HSE06+D3(BJ) gives Cu2 Se1 Te3 V1 (space group Cm) a calculated band gap of 0.0 eV.

r²SCAN predicts that Al8 As3 P1 Sb4 (space group C2) (+1.5% uniaxial strain along [010]) has a calculated band gap of 1.5 eV.

r²SCAN predicts that Ga3 In1 La4 O12 (space group P-1) has a calculated band gap of 4.1 eV.

GGA-PBEsol gives Li2CaMgBr6 (space group R3) (on the lattice of Li2CaMgCl6) a calculated band gap of 4.6 eV.

HSE predicts that Co4 Ge4 V3 W1 (space group Pm) has a calculated band gap of 0.0 eV.

r2SCAN+SOC predicts that Sr2Pd3ZnGe4 (space group P-4m2) (+1% uniaxial strain along [001]) has a calculated band gap of 0.0 eV.

HSE gives Al1 Cu1 Nb1 (space group Imma) (on the lattice of ZrCuAl) a calculated band gap of 0.0 eV.

GW (G₀W₀@r2SCAN) predicts that stannite-type Cu2ZnSiTe4 (+3% biaxial strain in the (110) plane) has a calculated band gap of 0.6 eV. When unstrained Cu2ZnSiTe4 (tetragonal, I-42m) is measured, the band gap is 1.47 eV.

GGA-PBEsol predicts that Ba3Ga4Ge2 (space group C2/m) (+1.5% biaxial strain in the (001) plane, other dimensions held) has a calculated band gap of 0.0 eV.

GLLB-SC predicts that Bi4 Cs1 K2 Rb1 Sr4 (space group I4mm) (+1.6% biaxial strain in the (001) plane, other dimensions held) has a calculated band gap of 2.0 eV.

mBEEF predicts that P1 Pd3 Pt1 (space group C2/m) (+2% biaxial strain in the (001) plane) has a calculated band gap of 0.0 eV.

rev-vdW-DF2 predicts that F2 Ni1 Pt1 (space group R-3m) (+3.6% biaxial strain in the (0001) plane) has a calculated band gap of 0.0 eV.

r2SCAN+D3(BJ) gives Be1 Cu2 S4 Si1 (space group Ama2) a calculated band gap of 1.5 eV.

HSE predicts that I2 Yb1 (space group Pnnm) (+1.8% shear strain between [001] and [100]) (remark: doubtful: two programs disagree under PBEsol; 4f levels left out) has a calculated band gap of 4.7 eV.

r2SCAN0 predicts that In1 Na1 O2 (space group R-3m) has a calculated band gap of 4.7 eV. Experiment gives it a band gap of 3.9 eV (rhombohedral delafossite, powder, diffuse reflectance spectroscopy).

PBEsol+DMFT predicts that Cr1 Fe2 Pd1 (space group Fm-3m) (remark: not the ground state) has a calculated band gap of 0.0 eV.

HSE predicts that As4 Cd1 Ge2 Zn1 (space group I-4) has a calculated band gap of 0.7 eV.

HSE gives Bi1 S3 Sc1 Se2 Sn2 (space group Cm) (+2.4% biaxial strain in the (001) plane) a calculated band gap of 1.0 eV.

PBEsol+DMFT gives Al3 Cu7 Ru2 (space group I-4m2) (+2% biaxial strain in the (001) plane) a calculated band gap of 0.0 eV.

evGW0@r2SCAN predicts that Al2 Ga1 N4 Sc1 (space group P1) has a calculated band gap of 4.8 eV.

HSE predicts that As2 B1 In1 (space group P3m1) has a calculated band gap of 0.0 eV.

HSE06+D3 gives C3H9ClSn (space group P21/m) a calculated band gap of 6.0 eV.

HSE predicts that Cu2InAlO4 (space group P2/m) (+1% biaxial strain in the (100) plane, other dimensions held) has a calculated band gap of 2.0 eV.

r²SCAN gives Ag7 Ni2 Sb1 Sn2 (space group P-3m1) (at 12 GPa) a calculated band gap of 0.0 eV.